Calculations on Ga-site Ge (site 1 of 3) in La2Rh3PdGa4 (space group C222) (1 in 12) with GGA-PBEsol yield a unit cell dimension c of 10.20 Å, a mean distance between the dopant and its 4 nearest neighbours of 2.485 Å and a relative change in volume per atom of -0.015 %. Calculations on UAu2Al2 (space group Cmme) with GGA-PBEsol (remark: not the ground state) yield a unit cell dimension c of 10.46 Å. Calculations on Mo-site Sn in scheelite-type SrMoO4 (space group I4_1/a) (1 in 4) with r²SCAN yield a unit cell dimension c of 11.80 Å, a mean distance between the dopant and its 4 nearest neighbours of 1.994 Å and a relative change in volume per atom of 0.415 %. Calculations on Ge2Te3 (space group R-3m) with r²SCAN+rVV10 (remark: doubtful: two programs disagree under rev-vdW-DF2) yield a unit cell dimension c of 29.75 Å and an average interlayer spacing of 9.918 Å. Calculations on K2BeGeCl6 (space group R3) with GGA-PBEsol (remark: doubtful) yield a unit cell dimension c of 20.73 Å. With r²SCAN+rVV10, we obtain for Cu substituting for Sb (site 1 of 2) in hexagonal GeSb4Te7 (space group P-3m1) (25% Cu) a unit cell dimension c of 22.83 Å, a mean distance between the dopant and its 6 nearest neighbours of 2.850 Å and a relative change in volume per atom of -6.328 %. With r²SCAN, we obtain for O-site N (2-fold site) in SrBi2TiO6 (space group R3) (16.7% N) a unit cell dimension c of 15.31 Å, a mean distance between the dopant and the closest atom of 1.959 Å and a relative change in volume per atom of -0.893 %. Calculations on Si substituting for O in ZrGeO4 (space group I41/a) (12.5% Si) with HSE yield a unit cell dimension c of 13.77 Å, a mean distance between the dopant and the closest atom of 1.645 Å and a relative change in volume per atom of 36.77 %. With HSE, we obtain for Ag-site Cd in AgNCO (space group R-3) (8.33% Cd) a unit cell dimension c of 5.794 Å, a mean distance between the dopant and its 2 nearest neighbours of 2.473 Å and a relative change in volume per atom of 2.024 %. Calculations on Ge substituting for O in scheelite-type BaMoO4 (space group I41/a) (1 in 16) with HSE yield a unit cell dimension c of 13.75 Å, a mean distance between the dopant and the closest atom of 2.016 Å and a relative change in volume per atom of 7.005 %. With r²SCAN, we obtain for O-site P in rhombohedral LaGaO3 (space group R-3c) (16.7% P) a unit cell dimension c of 13.47 Å, a mean distance between the dopant and its 2 nearest neighbours of 2.501 Å and a relative change in volume per atom of 26.01 %. Calculations on CrN (space group I4/m) with r²SCAN (remark: doubtful) yield a unit cell dimension c of 3.105 Å. Calculations on AuIn3SnSb (space group Pmm2) with r²SCAN (remark: doubtful) yield a unit cell dimension c of 7.391 Å. With r²SCAN, we obtain for P-site F in chalcopyrite CdGeP2 (space group I-42d) (1 in 16) a unit cell dimension c of 10.58 Å, a mean distance between the dopant and its 4 nearest neighbours of 2.502 Å and a relative change in volume per atom of -1.752 %. With r²SCAN, we obtain for Ag-site Sb in Ag3NO3Se (space group R3c) (1 in 12) a unit cell dimension c of 11.83 Å, a mean distance between the dopant and its 2 nearest neighbours of 2.185 Å and a relative change in volume per atom of 2.653 %. With r²SCAN, we obtain for Ba3SrTa2O9 (space group P-3m1) (remark: doubtful: two programs disagree under PBEsol) a unit cell dimension c of 7.586 Å. Experiment gives Ba3SrTa2O9 (P-3m1) a = 5.95, c = 7.47 Å (powder). With GGA-PBEsol, we obtain for BaCeI4 (space group C2/c) (remark: doubtful) a unit cell dimension c of 7.300 Å. In experiments on it, c = 7.352 Å (single crystal, single-crystal X-ray diffraction, on the paper's own axes). With r²SCAN, we obtain for Pt2InS3 (space group P-3m1) (remark: doubtful: two programs disagree under PBEsol) a unit cell dimension c of 5.195 Å. Calculations on Ti-site Nb in Ti4O5 (space group I4/m) (1 in 16) with r²SCAN yield a unit cell dimension c of 4.108 Å, a mean distance between the dopant and its 6 nearest neighbours of 2.148 Å and a relative change in volume per atom of 1.157 %. Calculations on Ag3CuO2 (space group R-3m) with r²SCAN (remark: doubtful: two programs disagree under PBEsol) yield a unit cell dimension c of 7.100 Å. Calculations on Cl substituting for Te (site 2 of 2) in RhPd3Te6 (space group R3) (1 in 18) with GGA-PBEsol yield a unit cell dimension c of 16.16 Å, a mean distance between the dopant and its 4 nearest neighbours of 2.787 Å and a relative change in volume per atom of -1.068 %. With r²SCAN, we obtain for Cs2NaNbOF5 (space group I4mm) (remark: doubtful: two programs disagree under PBEsol) a unit cell dimension c of 8.742 Å. Calculations on Pd-site Bi in NiAs-type PdTe (12.5% Bi) with r²SCAN yield a unit cell dimension c of 5.862 Å, a mean distance between the dopant and its 8 nearest neighbours of 3.117 Å and a relative change in volume per atom of 7.983 %. With r²SCAN, we obtain for As-site W in TaAs (space group I4_1md) (25% W) a unit cell dimension c of 10.69 Å, a mean distance between the dopant and its 6 nearest neighbours of 2.645 Å and a relative change in volume per atom of 0.632 %. With GGA-PBEsol, we obtain for Pu-site Ta in SrPuO4 (space group R-3m) (1 in 4) a unit cell dimension c of 17.63 Å, a mean distance between the dopant and its 2 nearest neighbours of 1.899 Å and a relative change in volume per atom of 5.266 %. With GGA-PBEsol, we obtain for K2O (space group P-3m1) (remark: doubtful) a unit cell dimension c of 6.282 Å. With r²SCAN, we obtain for Ga-site Ge in ordered In0.75Ga0.25As0.75Sb0.25 (space group R3m) (1 in 4) (remark: doubtful: two programs disagree under PBEsol) a unit cell dimension c of 42.42 Å. Calculations on KNbO3 (space group P4mm) with r²SCAN (remark: doubtful) yield a unit cell dimension c of 4.102 Å. In the lab, it shows a = 3.997, c = 4.063 Å (tetragonal). With r²SCAN, we obtain for vanadium-site Ni in HfV2H4 (space group I4_1/a) (25% Ni) a unit cell dimension c of 7.833 Å, a mean distance between the dopant and its 4 nearest neighbours of 1.667 Å and a relative change in volume per atom of -2.286 %. With r²SCAN, we obtain for MoSi3C4 (space group Fmm2) a unit cell dimension c of 8.941 Å, a ρ_calc of 4.203 g/cc, a mean nearest-neighbor separation of 1.918 Å and an average distance from Mo to its 4 nearest neighbors of 2.062 Å. With GGA-PBEsol, we obtain for Ge4Sn2SeTe5 (space group Cm) a unit cell dimension c of 21.07 Å, a ρ_calc of 6.368 g/cc, a mean nearest-neighbor separation of 2.853 Å and an average distance from Se to its 6 nearest neighbors of 2.927 Å. Calculations on Fe-site Ru in eldfellite (NaFeS2O8) (1 in 4) with r²SCAN (remark: not the ground state; doubtful) yield a unit cell dimension c of 7.088 Å.